Calculated properties

crystal & space group & system & functional & remark & result & measured \\
\hline
Y$_3$CuSiSe$_7$ & P6$_3$, No. 173 & substitutional Sb impurity at the Se site (Sb$_{\mathrm{Se}}$) (site 2 of 3), 1-in-14 replacement & hybrid DFT (HSE06) & - & calculated largest energy gap near the Fermi level 1.660 eV; calculated electronic gap between occupied and empty levels 0.000 eV & - \\
ordered Sc$_{0.5}$In$_{0.125}$Ga$_{0.375}$N & P3m1, No. 156 & neutral Ga vacancy (V$_{\mathrm{Ga}}$) (site 2 of 3), cell size N$_{atoms}$ = 48 & GW (G₀W₀@r2SCAN) & doubtful: the cells may differ in a second way, such as a distortion that only some of them made, so their differences needn't come from the stated change & calculated largest energy gap near the Fermi level 0.917 eV & - \\
LiLa$_2$FeO$_6$ & R$\bar{3}$, No. 148 & substitutional Cu impurity at the Fe site (Cu$_{\mathrm{Fe}}$), 1-in-4 replacement & r2SCAN+rVV10 & not the ground state & calculated largest energy gap near the Fermi level 1.024 eV; calculated electronic gap between occupied and empty levels 1.024 eV & - \\
alpha-uranyl oxide & P$\bar{3}$m1, No. 164 & substitutional Cl impurity at the O site (Cl$_{\mathrm{O}}$) (2-fold site), 1-in-27 replacement & DFT (r2SCAN) & doubtful: the cells may differ in a second way, such as a distortion that only some of them made, so their differences needn't come from the stated change & calculated largest energy gap near the Fermi level 1.613 eV; calculated electronic gap between occupied and empty levels 0.134 eV & UO3 (P-3m1): band gap = 2.26 eV (film, UV-vis spectroscopy) \\